Calculated properties

When InHF₂ [C2/m] is calculated with DFT-PBEsol, the volume is 19 Å³ per atom.
We ran DFT-r2SCAN on TiAgB [Cmcm] and found that its volume is 13 Å³ per atom.
When ZnAu₂SiSe₄ [I-4] is calculated with PBEsol+D3(BJ), the volume is 23 Å³ per atom.
When Co₄Mn₃Si [I4/mmm] is calculated with DFT-r2SCAN, the volume is 11 Å³ per atom.
When SnSiC [Imm2] is calculated with PET-OMat-S (machine-learned potential), the volume is 17 Å³ per atom.
When GaCsSe₂ [C2/c] is calculated with DFT-r2SCAN, the volume is 35 Å³ per atom.
When SnCdLi₂Te₂Se₂ [Fmm2] is calculated with DFT-r2SCAN, the volume is 29 Å³ per atom.
When AlRu₃Mo₂ [Cmmm] is calculated with SevenNet-l3i5 (machine-learned potential), the volume is 15 Å³ per atom.
We ran BEEF-vdW on Hf3TiC2N2 [P4mm] and found that its volume is 12 Å³ per atom.
We ran PET-OMAD-S (machine-learned potential) on Na3In3SeS5 [P31m] (at 1 GPa) and found that its volume is 21 Å³ per atom.
We ran PET-OMAD-S (machine-learned potential) on B4 MgSe and found that its volume is 26 Å³ per atom.
When AlAg [I4₁/amd] is calculated with r2SCAN-L, the volume is 17 Å³ per atom. Experimentally, AlAg (R-3m) has a volume of 17.18 Å³/atom (diffraction).
We ran DFT (LDA) on TlAlSc₂ [Fm-3m] and found that its volume is 20 Å³ per atom.
When SrCaPb2O6 [Pmc21] is calculated with SevenNet-l3i5 (machine-learned potential), the volume is 15 Å³ per atom.
We ran r2SCAN+SOC on Cu₅Ge [R32] and found that its volume is 12 Å³ per atom.
When NbTaCN [P-6m2] is calculated with TPSS, the volume is 11 Å³ per atom.